Compound; Space group; System; lab value; Method; Remark; Result
ordered Cs2Zn0.5Cd0.5SbH; Pm; +0.5% uniaxial deformation along [001]; -; DFT (PBEsol); doubtful; orientationally averaged effective hole mass (harmonic average) 0.385 m_0
CuSnF6; P-31c; -; CuSnF6 (R-3): volume 13.12 Å³/atom (diffraction); r2SCAN meta-GGA; -; mean atomic volume 13 Å³/atom
Zr2GeBiTe2; P-4m2; -; -; r2SCAN+D3(BJ); -; formation energy from the elements -0.7 eV atom⁻¹
VNiSi3 (vanadium nickel silicide); P2/m; -; -; DFT (PBEsol); -; total magnetic moment per atom 0.2 μ_B/atom
Ga4AlInN6 (gallium aluminum indium nitride); Cmmm; +1.6% uniaxial deformation along [001]; -; PET-OMat-S (machine-learned potential); without LO-TO splitting; ω_max(Γ) 656 cm⁻¹
CdZn2O3 (cadmium zinc oxide); I-4m2; using the MgZn2O3 cell parameters; -; HSE06@PBE; -; calculated energy band gap 1.8 eV
Cd2SeTe; Pmmn; -; -; HSE06 hybrid DFT; -; average DOS within approximately ±0.2 eV of the Fermi level 0.129 states/eV per atom
MnK2Cl4Br2; I4/mmm; +2.4% uniaxial deformation along [001]; -; N12; -; total magnetic moment per atom 0.3 μ_B/atom